Within Hartree-Fock, RbNaMg2P2 (space group P4mm) is found to have a shear modulus (VRH average) of 16.38 GPa, an isotropic Young's modulus in the Voigt–Reuss–Hill (VRH) scheme of 39.77 GPa, an elastic constant C11 of 78.73 GPa and an elastic constant C12 of 3.20 GPa. The (11-20) surface of Ti3AgTe6 (space group R-3) (9.8 Å film) was studied in r²SCAN (remark: doubtful: it includes the strain energy of another functional's geometry), where its specific surface energy equals 0.36 J m-2. Within r2SCAN+SOC, the v_Pd (q = 0) defect in BaPdP (space group P-6m2) (24-atom simulation cell) (remark: doubtful) is found to have an electronic density of states near the Fermi level (within about 0.4 eV) of 0.573 states/eV per atom. BaSrBi2Cu2S6 (space group Amm2) was studied in HSE06, where its median photon energy hν for optical transitions equals 5.642 eV. Within r²SCAN, alpha-copper(II) orthovanadate is found to have a unit cell dimension a of 5.077 Å, a cell parameter along the b axis of 5.427 Å and a c lattice constant of 6.493 Å. Experimentally, it has a = 5.185, b = 5.345, c = 6.51 Å (triclinic, powder XRD, on the paper's own axes). The (11-20) surface of Mg2HgZnS4 (space group P3m1) (4.0 Å film) was studied in r²SCAN, where its ionization potential equals 6.48 eV. Within HSE06, Hf2PdNiSi2 (space group R3m) is found to have an atomic volume of 17.1 Å³ per atom. The Si_i (q = 0) defect in Sn4Ge3Si5 (space group Pm) (24-atom supercell, elemental reference states) was studied in r2SCAN-L (remark: doubtful: it includes the strain energy of another functional's geometry), where its E_form equals 3.03 eV. MgInBr3 (space group Pnma) was studied in HSE06@PBE, where its theoretical lowest direct bandgap equals 2.967 eV. Within M06-SX, K2FeNiCl6 (space group C2) (remark: doubtful: it includes the strain energy of another functional's geometry) is found to have a mixing energy relative to KFeCl3 and KNiCl3 in the C2/m structure of -73.61 meV/atom. Within r2SCAN+D3(BJ), a two-dimensional structure of Hf2S3Te (space group Pm) (2-layer-thick film) is found to have a cleaving energy of 0.32 J m-2. Within vdW-DF-C09, Au4In3Sn3Sb2 (space group Cm) is found to have an electronic density of states near the Fermi level (within about 0.4 eV) of 0.400 states/eV per atom. Within HSE06, P substituting for Hg in zinc-blende HgSe (space group F-43m) (1 in 16) is found to have a theoretical largest spacing between adjacent energy levels near the Fermi level of 0.571 eV and a theoretical energy of the lowest unoccupied state relative to the highest occupied state of 0.000 eV. In experiments on undoped HgSe (F-43m), the band gap is 0.0 eV (zero-gap material). A neutral N vacancy in AgNO3 (space group R-3c) (30-atom cell, from the pure elements) was studied in PBEsol, where its E_form equals 2.51 eV. Ca4Au5In (space group P4/mmm) was studied in optPBE-vdW, where its electronic density of states near the Fermi level (within about 0.4 eV) equals 0.543 states/eV per atom. The (101) surface of Zr4CuAs (space group P4/mcc) (8.3 Å film) was studied in HSE06, where its electronic density of states near the Fermi level (within about 0.2 eV) equals 0.668 states/eV per atom. RhAg2Au6 (space group Immm) was studied in PBEsol, where its electronic density of states near the Fermi level (within about 0.4 eV) equals 0.536 states/eV per atom and its mixing energy relative to RhAu8 and RhAg8 in the I4/mmm structure equals -37.70 meV/atom. A neutral B interstitial in V5B2C (space group I4/mcm) (32-atom cell) was studied in PBEsol, where its electronic density of states near the Fermi level (within about 0.4 eV) equals 0.415 states/eV per atom. Within HSE06, Ge5Si(100) (space group P21) (11.8 Å layer with hydrogen surface passivation) is found to have a theoretical band gap of 1.52 eV. Ba3Pd4Zn4(100) (space group I-43m) (7.9 Å thick layer) was studied in HSE06, where its work function Φ equals 3.57 eV. Within r2SCAN+D3(BJ), In7GaAl2P6As4 (space group C2) (remark: doubtful: it includes the strain energy of another functional's geometry) is found to have a mixing energy relative to In4AlP3As2 and Ga4AlP3As2 in the I-4m2 structure of 5.582 meV/atom. AgSn(110) (space group I4/m) (7.5 Å thick layer) was studied in LDA, where its electronic density of states near the Fermi level (within about 0.2 eV) equals 0.414 states/eV per atom. Within r2SCAN+D3(BJ), Sr2LuNbO6(010) (space group P21/c) (5.8 Å thick layer) is found to have a CBM depth below vacuum of 1.46 eV. Mo4Cr2S4AsSe7 (space group Cm) (intermediate pair) was studied in GAM (remark: doubtful: it includes the strain energy of another functional's geometry), where its energy of the pair relative to the two isolated defects equals -0.195 eV.